Computed values

At the HSE12 level, Pd substituting for Rh in IrRhNi2 (I-4m2) (1 in 9) shows a DOS within ~0.4 eV of EF of 0.622 states/eV per atom.
According to HSE06, the (110) surface of Nb2VMo (Fm-3m) (11.2 Å film) has a DOS within ~0.2 eV of EF of 0.931 states/eV per atom.
According to r2SCAN+rVV10, K3InBr4 (I4/mmm) has a heat of formation of -1.81 eV atom⁻¹.
Experiment gives Sn2Ir2Ce (P4/nmm) a volume of 20.33 Å³/atom (diffraction). According to PBEsol, Sn2Ir2Ce (P4/nmm) has an average volume per atom of 21.0 Å^3/atom.
According to PBEsol, Ag substituting for In in Pd3In (Pm-3m) (1 in 8) has a cell length a of 3.963 Å, an average bond length at the dopant site (12 nearest neighbors) of 2.802 Å and a ΔV/V (per-atom volumes) of -0.493 %.
According to SOGGA, Ni2SrGe2 (Fmmm) has an average volume per atom of 17.1 Å^3/atom.
Measurements on bulk HfPbO3 (perovskite, Pbam) find a band gap of 3.4 eV (optical measurement). According to HSE06, a (11-20) slab of HfPbO3 (R-3) (t_film = 8.5 Å) has a theoretical smallest direct gap of 4.447 eV.
According to PET-OMAD-S (machine-learned potential), a (11-20) slab of Al2In3P4Sb (R3m) (t_film = 4.1 Å) has a surface formation energy of 0.59 J/m2.